Computed values

mBJ run on ordered ZnAl1.5In0.5Se4 (C2, No. 5) (remark: doubtful) finished: hole effective mass (harmonic mean over directions) = 0.484 m₀
LAK run on Al2PtCo (P4/mmm, No. 123) (remark: doubtful: it includes the strain energy of another functional's geometry) finished: formation energy = -0.74 eV atom⁻¹
PBEsol run on Sn4InCuAu2 (P2/m, No. 10), +1.5% uniaxial strain along [100] finished: average volume per atom = 23.1 Å3/atom
r²SCAN+D3(BJ) run on ordered InSe0.75S0.25 (R3m, No. 160), -0.8% biaxial strain in the (0001) plane finished: average electron effective mass = 0.12 m₀
PBEsol run on Sn2NiCo3 (Amm2, No. 38) finished: electronic density of states near the Fermi level (within about 0.2 eV) = 1.205 states/eV per atom, spin polarization P close to the Fermi level = -54.79 %, highest spin magnetic moment among all atomic sites = 0.924 μ_B
PBE run on 21R-SiC (R3m), -1.6% biaxial strain in the (0001) plane finished: average volume per atom = 10.2 Å3/atom [measured: unstrained SiC (P3m1): volume 10.33 Å³/atom (diffraction)]
r2SCAN run on YScLa2O6 (P2_1/c, No. 14) finished: shear modulus (VRH average) = 72.89 GPa, E_VRH = 189.2 GPa
PBE+D3(BJ) run on Au2ZnSiH8 (P3m1) finished: calculated band gap = 0.00 eV
WC run on Heusler LiAg2In (Fm-3m), +2% uniaxial strain along [111], other dimensions held finished: electronic density of states near the Fermi level (within about 0.2 eV) = 0.283 states/eV per atom, average Fermi velocity = 12.20 10⁵ m/s
rev-vdW-DF2 run on SnHfTe4 (P2/m, No. 10) finished: average volume per atom = 31.8 Å3/atom
r2SCAN run on iron trigallide (P4_2/mnm, No. 136), +2.4% biaxial strain in the (001) plane, other dimensions held (remark: doubtful) finished: hole effective mass (harmonic mean over directions) = 1.605 m₀
MACE-MPA-0 (machine-learned potential) run on In2GeSiO7 (Cm), +2.4% biaxial strain in the (001) plane, other dimensions held finished: energy relative to the unstrained structure = 12.78 meV atom⁻¹, mean biaxial stress (tension positive) = 6.319 GPa
PBE+U run on NiLi8O5F (P6_3, No. 173) finished: highest spin magnetic moment among all atomic sites = 2.050 μ_B
PET-MAD-S 1.6 (machine-learned potential) run on AuPd (R-3m, No. 166), +1.5% biaxial strain in the (10-10) plane finished: energy relative to the unstrained structure = 3.036 meV atom⁻¹, mean biaxial stress (tension positive) = 2.029 GPa
MACE-MPA-0 (machine-learned potential) run on ordered TaHf0.5Ti0.5O4 (Immm, No. 71) (remark: without LO-TO splitting) finished: ω_max(Γ) = 664 cm⁻¹
PBE run on CdCu3S4 (P4mm) (remark: doubtful: it includes the strain energy of another functional's geometry) finished: formation energy = -0.07 eV atom⁻¹